First-principles data

| compound | symmetry | measured | functional | remark | result |
|---|---|---|---|---|---|
| Ba2Mo5O10 | P-1 | - | r2SCAN+U | - | largest atom-resolved magnetic moment 1.72 μ_B; magnetization 0.09 T; min(E_non-FM) − EFM -104 meV per magnetic atom |
| rhombohedral CrTaV2O6 | R3 | - | HSE06 | - | largest atom-resolved magnetic moment 2.43 μ_B; magnetization 0.00 T; min(E_non-FM) − EFM -112 meV per magnetic atom |
| hexagonal ThCo2 | P6/mmm | - | r2SCAN | - | largest atom-resolved magnetic moment 1.66 μ_B; magnetization 0.00 T; modulus of the electron spin polarization P(EF) 0.0 %; min(E_non-FM) − EFM -31 meV per magnetic atom |
| LuCo5 | P6/mmm | - | r2SCAN | - | largest atom-resolved magnetic moment 1.86 μ_B; magnetization 1.16 T; modulus of the electron spin polarization P(EF) 77 %; min(E_non-FM) − EFM 82 meV per magnetic atom |
| monoclinic NaMnO2 | C2/c | NaMnO2 (C2/m): ordered moment 2.92 μB (for Mn, neutron powder diffraction) | r2SCAN | - | largest atom-resolved magnetic moment 3.23 μ_B; magnetization 0.00 T; min(E_non-FM) − EFM -40 meV per magnetic atom |
| triclinic Na2Co5O10 | P-1 | - | r2SCAN+U | - | largest atom-resolved magnetic moment 1.05 μ_B; magnetization 0.00 T; min(E_non-FM) − EFM -17 meV per magnetic atom |
| cubic La2FeReN6 | Fm-3m | - | r2SCAN | - | largest atom-resolved magnetic moment 1.98 μ_B; magnetization 0.31 T; modulus of the electron spin polarization P(EF) 84 %; min(E_non-FM) − EFM 112 meV per magnetic atom |
| monoclinic ZnCo2O3 | Cc | - | r2SCAN | - | largest atom-resolved magnetic moment 2.35 μ_B; magnetization 0.00 T; min(E_non-FM) − EFM -52 meV per magnetic atom |
| trigonal RbFeIO6 | P312 | - | r2SCAN | the magnetic order is undecided | largest atom-resolved magnetic moment 1.67 μ_B; magnetization 0.17 T; min(E_non-FM) − EFM 0.0 meV per magnetic atom |
| trigonal KCoO2 | P3121 | - | r2SCAN+U | - | largest atom-resolved magnetic moment 2.67 μ_B; magnetization 0.00 T; min(E_non-FM) − EFM -255 meV per magnetic atom |
| hexagonal MnCoAs | P-62m | - | PBE | - | largest atom-resolved magnetic moment 3.01 μ_B; magnetization 0.95 T; modulus of the electron spin polarization P(EF) 59 %; min(E_non-FM) − EFM 62 meV per magnetic atom |
| cubic BaSrNiMoO6 | F-43m | - | r2SCAN | - | largest atom-resolved magnetic moment 1.66 μ_B; magnetization 0.00 T; min(E_non-FM) − EFM -31 meV per magnetic atom |
| Cs2EuI4 | I4/mmm | - | r2SCAN | - | largest atom-resolved magnetic moment 6.93 μ_B; magnetization 0.00 T; min(E_non-FM) − EFM -1 meV per magnetic atom |
| rhombohedral CoSnF6 | R-3 | - | PBE | - | largest atom-resolved magnetic moment 2.57 μ_B; magnetization 0.00 T; min(E_non-FM) − EFM -4 meV per magnetic atom |
| orthorhombic TiCrBeB3 | Pbam | - | r2SCAN | the magnetic order is undecided | largest atom-resolved magnetic moment 1.52 μ_B; magnetization 0.29 T; modulus of the electron spin polarization P(EF) 38 % |
| orthorhombic TiCrB4 | Pbam | - | r2SCAN | - | largest atom-resolved magnetic moment 1.20 μ_B; magnetization 0.00 T; modulus of the electron spin polarization P(EF) 0.0 %; min(E_non-FM) − EFM -25 meV per magnetic atom |